According to GGA-PBEsol, orthorhombic tridymite (silica) (C222_1) (-0.8% uniaxial strain along [100]) has a V/N of 15.1 A^3/atom. As measured, unstrained SiO2 (C2221) has a volume of 15.08 Å³/atom (diffraction).
At the vdW-DF2 level, Ru2RhNiAl4 intermetallic (Pmm2) (-3% uniaxial strain along [100], other dimensions held) shows a total energy per atom referenced to zero strain of 12.21 meV atom⁻¹ and a uniaxial stress (+ tensile, − compressive) of -9.269 GPa.